* Li₂Ni₅O₆ (lithium nickel oxide) [P3̄m1, No. 164]: r2SCANh energy of formation -1.57 eV/atom
* Ba2Nb4O6N [I4/mmm]: DFT-r2SCAN volume 14.5 Å³/atom
* NbN (niobium nitride) [P6̄2m, No. 189]: DFT-r2SCAN bulk modulus 300 GPa; vs measured: NbN (hexagonal epsilon-NbN, P63/mmc): bulk modulus 360 GPa (powder, synchrotron XRD in diamond-anvil cell)
* Nb20Ga4As8O [Cm], no spin: DFT-r2SCAN volume 16.4 Å³/atom
* Sr₂₃CuW₇ReO₄₈ [P1̄, No. 2]: r2SCANh density 6.19 g/cm³, energy above competing phases 15 meV/atom
* BaUO₄ (barium uranium oxide) [Pbcm, No. 57], (102) face: DFT-r2SCAN ionization energy 5.75 eV
* (211)-oriented L12 LaSn₃ surface: DFT-r2SCAN surface energy 0.63 J/m2
* Sr₄PdSe₃ (strontium palladium selenide) [P6̄m2, No. 187]: r2SCAN+rVV10 calculated band gap 0.41 eV
* K₂NiO₃ (potassium nickel oxide) [Pnma, No. 62]: r2SCAN+U density 3.39 g/cm³, energy above competing phases 58 meV/atom
* YCu2 [P6/mmm]: DFT-r2SCAN volume 18.2 Å³/atom; vs measured: YCu2 (Imma): volume 18.07 Å³/atom (diffraction)
* KBaLaSiO₅ [Ima2, No. 46]: r2SCAN+U, at the ground state's structure estimated depth of Ce³⁺'s 5d level below the conduction band 0.55 eV
* BiRuS (bismuth ruthenium sulfide) [P2₁/c, No. 14], (100) face: DFT-r2SCAN surface energy 0.94 J/m2
* NiNb₇S₁₆ (nickel niobium sulfide) [P2/m, No. 10]: r2SCAN+rVV10 (remark: the magnetic order is undecided) net moment 0.00 μB/atom
* CaGa₂SiAs₄ [I4̄2m, No. 121]: DFT-r2SCAN volume 24.8 Å³/atom
* Ca2Th3Ge3C [P63/mcm]: DFT-r2SCAN net moment 0.00 μB/atom
* Ti₄RuO₁₀ (titanium ruthenium oxide) [P4₂/mnm, No. 136]: DFT-r2SCAN net moment 0.00 μB/atom